DFT-r2SCAN run on Hf2Ir2Co2ZnIn in P-4m2 finished: volume = 15.5 Å³/atom
r2SCAN+D3(BJ) run on AsOF in Pnma finished: volume = 14.1 Å³/atom
DFT-r2SCAN run on F6IRb in R-3m, rhombohedral finished: volume = 18.3 Å³/atom
DFT-r2SCAN run on BiCs4Li2P in Amm2, orthorhombic finished: volume = 40.6 Å³/atom
DFT (LDA) run on GeI3 in R-3, rhombohedral finished: volume = 38.1 Å³/atom
MACE-MPA-0 (machine-learned potential) run on Cr7S8 in C2/m (remark: not the ground state) finished: volume = 15.6 Å³/atom
MS0 run on InNb3 in Pm-3n, cubic, ε_biax = -2% in the (001) plane finished: volume = 18.1 Å³/atom; vs experiment: unstrained InNb3 (Pm-3n): volume = 18.64 Å³/atom (diffraction)
r2SCAN+D4 run on C5H10N2Te2 in C2/c, monoclinic, under 4 GPa pressure (remark: doubtful: the cell isn't fully relaxed) finished: volume = 9.0 Å³/atom
DFT-r2SCAN run on Li2ScTe4Y in P2/m, monoclinic finished: volume = 27.6 Å³/atom
DFT-r2SCAN run on Co3Ga2B2 in Cmmm finished: volume = 9.7 Å³/atom
HSE06+D3(BJ) run on Se7TeTi4 in P3m1, trigonal finished: volume = 20.7 Å³/atom
rVV10 run on Fe2Ga2Se5 in P-3m1, trigonal (remark: not the ground state) finished: volume = 22.4 Å³/atom
DFT-r2SCAN run on Ga2AlB2P5 in R3m finished: volume = 16.8 Å³/atom
rVV10 run on Cl2CrO2Tl in Pmm2, orthorhombic, nonmagnetic calculation finished: volume = 19.1 Å³/atom
DFT-r2SCAN run on Fe4HfZr in F-43m, cubic finished: volume = 14.7 Å³/atom
SevenNet-l3i5+D3(BJ) (machine-learned potential) run on lapieite (CuNiS3Sb), ε_biax = -0.5% in the (001) plane (remark: doubtful: it relaxed to a cell whose proportions differ from the given one's by over 8%) finished: volume = 17.6 Å³/atom